Computed values

AgTa$_{4}$ (space group No. 87) | BEEF-vdW | volume per atom 18 Å3/atom
Ga$_{2}$Hg$_{2}$Sr (space group No. 129), (110) in-plane biaxial strain of +2% | r²SCAN | volume per atom 24 Å3/atom
AlCoIrTi (space group No. 93) | r²SCAN | volume per atom 14 Å3/atom
Ni5Co2Sn (space group I4/mmm) | HSE03 (remark: doubtful) | volume per atom 12 Å3/atom
URe2 (space group P63/mmc), +1% uniaxial strain along [0001] | GGA-PBEsol | volume per atom 18 Å3/atom; vs experiment: unstrained URe2 (P63/mmc): volume 18.24 Å³/atom (diffraction)
Ba$_{2}$Fe$_{2}$NiO$_{6}$ (space group No. 64) | PBE+U | volume per atom 15 Å3/atom
Cu$_{12}$Ga$_{3}$Ge (space group No. 42), (100) in-plane biaxial strain of +1% | GGA-PBEsol | volume per atom 12 Å3/atom
Ag$_{2}$S$_{4}$SnZn (space group No. 40) | r²SCAN | volume per atom 23 Å3/atom